- SnSi3 (space group R3m), -0.8% biaxial strain in the (0001) plane: GW (G0W0@HSE06) calculated lowest direct band-gap energy E_dir 1.258 eV
- CuTeF6 (space group Fm-3m): HSEsol density of states within about 0.2 eV of the Fermi energy 0.137 states/eV per atom
- CaCdCu (space group P4/nmm): r2SCAN ρλ product along [001] 24.57 10⁻¹⁶ Ω m²
- SrRuFeGe2 (space group F222): HSE06 calculated energy band gap 0.0 eV
- δ-SnAu (space group P63/mmc), uniaxial [1-100] strain of +2%: HISS mean atomic volume 23 Å^3/atom; vs lab value: unstrained SnAu (P63/mmc): volume 22.35 Å³/atom (diffraction)
- AlIn6As6Sb (space group R3m): PBEsol frequency of the lowest Γ-point optical mode (negative values denote imaginary frequencies) 23.27 1/cm, average lattice thermal conductivity at 300 K 9.931 W/m-K, phonon thermal conductivity κ_ph in the plane normal to c at 300 K 10.93 W/m-K, c-axis lattice thermal conductivity at 300 K 7.932 W/m-K, mean κ_lat of the monoisotopic crystal at T = 300 K 9.952 W/m-K
- ordered ZnS0.5Se0.5 (space group P-4m2), under 4.5 GPa: MACE-MPA-0 (machine-learned potential) frequency of the lowest Γ-point optical mode (negative values denote imaginary frequencies) 55.97 1/cm
- PdSe2Br6 (space group P-1): r2SCAN+D3(BJ) longest Pd bond length in the first coordination shell 2.455 Å
- SnInSb (space group P63mc): PBEsol frequency of the lowest Γ-point optical mode (negative values denote imaginary frequencies) 49.85 1/cm
- ordered BeSn0.5Ge0.5PAs (space group C2): PBEsol (remark: doubtful) static dielectric constant 14
- Al5Co2Ru3 (space group P4/mmm): r2SCAN phonon contribution to the basal-plane electrical resistivity at 300 K 8.739 μΩ·cm, phonon-limited resistivity along the c axis at 300 K 17.27 μΩ·cm, λ 0.293, electron mean free path (EMFP) at 300 K 10.33 nm
- NiPd4 (space group I4/mmm), uniaxial [110] strain of +2%: HSE06 total magnetic moment per atom 0.5 μB per atom
- Ga2AgNaS4 (space group I-4): r2SCAN mean atomic volume 22 Å^3/atom
- ordered Sc0.8Ga0.2N (space group Immm): PBEsol bulk modulus B_0 213 GPa
- CdAt2 (space group R-3m), at 1.5 GPa: r2SCAN+D3(BJ) mean atomic volume 37 Å^3/atom
- ordered LaHg0.75Zn0.25 (space group P4/mmm), under 8 GPa: r2SCAN (remark: without LO-TO splitting) highest Γ-point phonon frequency 143 1/cm